Calculated properties

Compound & Symmetry & Case & Functional & Remark & Result & observed \\
\hline
Y$_4$RuCu$_3$ intermetallic & P4/mmm & - & BEEF-vdW & - & electronic density of states near the Fermi level (within about 0.2 eV) 0.689 states/eV per atom & - \\
AgInHfS$_3$ (silver indium hafnium sulfide) & Cmcm & (1 1 0) slab, film thickness 7.0 Å & HSE & - & electron affinity (EA) 3.9 eV & - \\
LaPt$_2$Zn$_2$ intermetallic & P4/mmm & neutral V$_\text{La}$, supercell of 30 atoms & r²SCAN & - & mean outward NN displacement Δr around the defect -0.021 Å; greatest distance moved by any host atom 0.151 Å & - \\
SnGe$_2$SiS$_8$ & P2 & - & r²SCAN & - & formation energy -0.5 eV atom⁻¹ & - \\
La$_5$As$_4$S (1 1 0) surface & I4/mmm & film thickness 12.1 Å & r²SCAN & - & E$_{surf}$ 0.6 J/m^2 & - \\
Hf$_5$Pt$_3$ intermetallic & P6$_3$/mcm & neutral V$_\text{Pt}$, in the platinum-rich limit, using a cell of 32 atoms & SevenNet-0 (machine-learned potential) & - & formation energy 3.3 eV & - \\
Zr$_2$TiSi$_2$ (zirconium titanium silicide) & P4/mbm & Sc$_\text{Ti}$, 1/6 substitution & GGA-PBEsol & - & substitution energy 0.2 eV & - \\
CoAl6Si2 & P-62m & - & GGA-PBEsol & - & single-crystal elastic constant C33 179.2 GPa; single-crystal elastic constant C44 65.77 GPa; ν$_{VRH}$ 0.235 & - \\
WMoS3Te & R3m & neutral Te vacancy, 54-atom cell, from the pure elements & optB86b-vdW & doubtful: it includes the strain energy of another functional's geometry & formation energy 1.1 eV & - \\
orthorhombic Mn$_2$Ca$_3$O$_7$ & Cmc2$_1$ & Re$_\text{Mn}$, 1/8 substitution & OFR2 & not the ground state; doubtful: it includes the strain energy of another functional's geometry & substitution energy 1.8 eV & - \\
KHoS2 & R-3m & (11-20) surface, 4.0 Å film & SOGGA & not the ground state & largest atomic spin magnetic moment 3.777 μ_B & - \\
Ta$_4$Nb$_3$ intermetallic & R-3m & (0001) slab, film thickness 6.6 Å & DFT-LDA & doubtful: it includes the strain energy of another functional's geometry & E$_{surf}$ 2.9 J/m^2 & - \\
Sn$_2$Pb$_3$Se$_2$Te$_3$ (1 1 0) surface & C2/m & film thickness 8.3 Å & HSE & - & theoretical band-gap energy 1.2 eV & - \\
rock salt InAs & - & - & PET-MAD-S 1.6 (machine-learned potential) & - & cell volume per atom 23 Å^3/atom & InAs (F-43m): volume 27.79 Å³/atom (diffraction) \\
Fe2NiGa & P4/mmm & neutral Fe-on-Ga antisite, 32-atom cell, from the pure elements & GGA-PBEsol & - & formation energy 1.1 eV & - \\
Rh2NiAl3 & P4/mmm & (110) surface, 4.2 Å film & GGA-PBEsol & - & E$_{surf}$ 2.1 J/m^2 & - \\
La$_3$Ag$_3$Zn$_8$ intermetallic & C2/m & neutral V$_\text{La}$ (site 2 of 2), relative to the pure elements, supercell of 28 atoms & r²SCAN & - & formation energy 3.2 eV & - \\
BaNiSnGe2 & Fmm2 & - & BLYP & - & electronic density of states near the Fermi level (within about 0.4 eV) 0.422 states/eV per atom & - \\
rock-salt ZrC & Fm-3m & Sc substituting for Zr, 1 in 16 & OFR2 & doubtful: it includes the strain energy of another functional's geometry & substitution energy 0.9 eV & - \\
SrCuZn$_3$ intermetallic & Cmcm & - & PET-OMat-S (machine-learned potential) & - & frequency of the lowest Γ-point optical mode (negative values denote imaginary frequencies) 53.86 cm-1 & - \\
Ga$_6$Te$_5$Se & - & Ge$_\text{Ga}$ (site 2 of 6) in a sheet, 1/18 substitution & DFT-LDA & doubtful: it includes the strain energy of another functional's geometry & substitution energy 1.2 eV & - \\
AgS$_2$ (silver sulfide) & Pa-3 & (0 0 1) slab, film thickness 9.2 Å & HISS+SOC & - & theoretical band-gap energy 0.0 eV & - \\
CdZn4Te5 & Cm & (010) surface, 6.5 Å film & GGA-PBEsol & - & E$_{surf}$ 0.3 J/m^2 & - \\
Mg2Hg4S2Te3Se & P1 & - & HSE & - & cell volume per atom 30 Å^3/atom & - \\